First-principles data

Formula	Symmetry	Case	experiment	Functional	Remark	Computed E_gap [eV]
TaO2 (tantalum dioxide)	I41/a	+3% shear strain between [110] and [001]	TaO2 (P42/mnm): band gap = 0.3 eV (film, spectroscopic ellipsometry)	r2SCAN+SOC	-	0.66
CaAt2	P-3m1	-	-	r2SCAN+D3(BJ)	-	3.58
Na2FeC5N6H4O3	Pnnm	-	optical gap = 2.5 eV (single crystal, along c, 100 K, polarized absorption)	HSE06	-	4.03
Sr2ZrBiO6	P21/c	+1.5% uniaxial strain along [010]	-	optPBE-vdW	-	0.00
HgSnBi2	P4/mmm	-	-	LDA	-	0.00
FeCoPd6	P4/mmm	-0.75% biaxial strain in the (001) plane	-	HSE06	-	0.00
scheelite-type barium tungstate	I41/a	-3.6% uniaxial strain along [001]	-	evGW0@r2SCAN	-	7.50
Zr2Ti2Fe2As3	Ima2	-	-	HSE06	-	0.00
RhCo3Ni	Imm2	-	-	HISS	-	0.00
Ti2NbCo8Al	Fmmm	+1% biaxial strain in the (001) plane	-	HSE06	-	0.00
PdAg2Se	Cmcm	-2.25% biaxial strain in the (001) plane	-	HSE06	-	0.00
CaPb2SnTe3S	Pm	-	-	LDA	-	0.70
ZnFe2Se4	C2/m	-	-	r2SCAN	doubtful: the cell isn't fully relaxed	0.00
Hf5Os4Co	P4/mmm	+3% biaxial strain in the (001) plane	-	HSEsol	-	0.00
Hf2ZrSnTe6S2	P2/m	on the lattice of Hf2TiSnTe6S2	-	HSE06	-	0.00
Y3Sc3Ga2N8	R3m	-	-	HSE06	-	1.31
Zr2Ti3Ge4	P21/c	at 4 GPa	-	r2SCAN	-	0.00
Co2Pt2Cu3	C2/m	+1.5% biaxial strain in the (001) plane	-	HSE03	-	0.00
Cd4S3Se	Pm	+4.5% shear strain between [100] and [001]	-	HSE06	-	1.90
SrCaY4O8	Amm2	+2.4% biaxial strain in the (001) plane, other dimensions held	-	DD-r2SCANH	-	5.83
Cr2Pt2AgAu3	Fmmm	-	-	r2SCAN+rVV10	-	0.00
ZrNbSe4	P2/m	+3% uniaxial strain along [001]	-	rev-vdW-DF2	-	0.00
C16H12O2S9	P-1	-	-	HSE06+D3(BJ)	-	1.91
GaAlNBi	Pmn21	+3.6% biaxial strain in the (010) plane	-	LDA	-	0.00
Mg2Ge3	Pnnm	-	-	HSEsol	-	0.00
Ca2IrGaO6	C2/m	+1.5% biaxial strain in the (010) plane	-	BLYP	-	0.00
Ba2PbTiO6	Fm-3m	+3% biaxial strain in the (001) plane	-	HSE06	-	2.50
Ag4In4S6TeSe	P1	on the lattice of Ag4Tl4S6TeSe	-	HSE06	-	1.23
Ga2Al4AsSb5	Pmm2	-	-	B3PW91	-	1.59
C9H5N	P-1	-	-	RS-DDH	doubtful: the k-mesh, or the interpolation on it, may be too coarse	5.46
Ba2AuAg3Ge4	P-4m2	-	-	MS0	-	0.00
AsOF	Cc	+1% biaxial strain in the (100) plane	-	DD-r2SCANH	-	7.52